Task: estimate the MACE-MPA-0 (machine-learned potential) result for CsCl-type LiPd (Pm-3m).
Answer: bulk modulus 61 GPa

Q: What does PET-OMat-S (machine-learned potential) give for KAgCl<sub>2</sub> (P4/mmm)?
A: The bulk modulus is 25 GPa.

Q: What does SevenNet-0+D3(BJ) (machine-learned potential) give for In<sub>4</sub>AlP<sub>5</sub> (R3m)?
A: The bulk modulus is 67 GPa.

Q: What does MACE-MPA-0 (machine-learned potential) give for TiGeO<sub>4</sub> (Cmmm) (5 GPa)?
A: The bulk modulus is 215 GPa.

Q: What does GGA-PBEsol give for fcc Ir (Fm-3m)?
A: The bulk modulus is 388 GPa.
In experiments on Ir (Fm-3m), the bulk modulus is 355 GPa.

Q: What does PET-MAD-S 1.6 (machine-learned potential) give for TaSi<sub>5</sub>C<sub>6</sub> (P3m1)?
A: The bulk modulus is 206 GPa.

Task: estimate the GGA-PBEsol result for YZn (Pm-3m) (in the YCu lattice).
Answer: bulk modulus 89 GPa
In the lab, unstrained YZn (Pm-3m) shows a bulk modulus of 64.2 GPa (single crystal, from single-crystal elastic constants).

Task: estimate the PBE+D3(BJ) result for rhombohedral Sb (R-3m) (initial structure: R-3m).
Answer: bulk modulus 45 GPa
As measured, it has a bulk modulus of 42 GPa (trigonal).

Q: What does PET-MAD-S 1.6 (machine-learned potential) give for Hf<sub>3</sub>Si<sub>3</sub>N<sub>8</sub> (Pm)?
A: The bulk modulus is 170 GPa.

Q: What does PET-MAD-S 1.6 (machine-learned potential) give for Li<sub>5</sub>NaCl<sub>6</sub> (C2/m)?
A: The bulk modulus is 34 GPa.

Task: estimate the GFN1-xTB (tight binding) result for InGa<sub>4</sub>AlP<sub>6</sub> (Cm).
Answer: bulk modulus 71 GPa

Q: What does GGA-PBEsol give for InGaAlAs<sub>3</sub> (P3m1)?
A: The bulk modulus is 65 GPa.

Task: estimate the GGA-PBEsol result for LiPtIn2 (Fm-3m).
Answer: bulk modulus 99 GPa

Q: What does LDA give for In<sub>2</sub>PAs (P3m1)?
A: The bulk modulus is 65 GPa.

Task: estimate the SevenNet-l3i5 (machine-learned potential) result for ReTaAs<sub>3</sub> (Cm).
Answer: bulk modulus 114 GPa

Q: What does MACE-MPA-0 (machine-learned potential) give for LiOsCa<sub>2</sub>O<sub>6</sub> (Fm-3m)?
A: The bulk modulus is 97 GPa.